Calculations on Mg6Al2N (space group Fm-3m) with WC yield a cell volume per atom of 18.4 Å^3/atom.
With PET-OMat-S (machine-learned potential), we obtain for LaAgAu$_3$ (space group Imm2, no. 44) a cell volume per atom of 22.2 Å^3/atom.
Calculations on LaAg$_2$ (space group I4/mmm, no. 139) with HSE06 hybrid DFT yield a cell volume per atom of 24.6 Å^3/atom.
With PET-OMAD-S (machine-learned potential), we obtain for SnSi$_4$Ge$_2$C (space group Pm, no. 6) a cell volume per atom of 19.2 Å^3/atom.
With MACE-MPA-0 (machine-learned potential), we obtain for HfNb (space group Fd-3m, no. 227) a cell volume per atom of 20.2 Å^3/atom.
With r2SCAN meta-GGA, we obtain for rubidium bisulfide (RbHS) (space group P2$_1$/m, no. 11) a cell volume per atom of 26.6 Å^3/atom.
Calculations on LuWO$_4$ (space group P2/c, no. 13) with BEEF-vdW yield a cell volume per atom of 12.4 Å^3/atom.
With r2SCAN meta-GGA, we obtain for Ba$_4$Ge$_3$O$_{10}$ (space group I4/mmm, no. 139) (uniaxial [110] strain of -1.5%) a cell volume per atom of 13.0 Å^3/atom.
With OFR2, we obtain for γ-trisilicon tetranitride a cell volume per atom of 8.4 Å^3/atom. Experiment gives Si3N4 (P63/m) a volume of 10.39 Å³/atom (150 K, diffraction).
Calculations on distrontium stannate (Sr$_2$SnO$_4$) (space group Cmce, no. 64) (5 GPa) with r2SCANh+SOC yield a cell volume per atom of 14.2 Å^3/atom.
With HSE06 hybrid DFT, we obtain for SrPbCu$_4$O$_4$ (space group I-4m2, no. 119) a cell volume per atom of 15.0 Å^3/atom.
With PET-OMat-S+D3(BJ) (machine-learned potential), we obtain for bismuthinite (bismuth sulphide) (space group Pnma, no. 62) (uniaxial [001] strain of -0.8%) a cell volume per atom of 24.1 Å^3/atom. In the lab, unstrained Bi2S3 (Pnma) shows a volume of 24.91 Å³/atom (diffraction).
Calculations on TaPt$_3$ (space group Pm-3m, no. 221) with TM yield a cell volume per atom of 15.5 Å^3/atom. In the lab, TaPt3 (Pmmn) shows a volume of 15.39 Å³/atom (diffraction).
With rVV10, we obtain for SrCa$_3$P$_2$ (space group R-3m, no. 166) a cell volume per atom of 36.0 Å^3/atom.
Calculations on Mg$_2$AsN$_3$ (space group Cmc2$_1$, no. 36) with PBEsol+D3(BJ) yield a cell volume per atom of 11.8 Å^3/atom.
With r2SCAN+SOC, we obtain for NbMoGe4 (space group C2/m) a cell volume per atom of 15.6 Å^3/atom.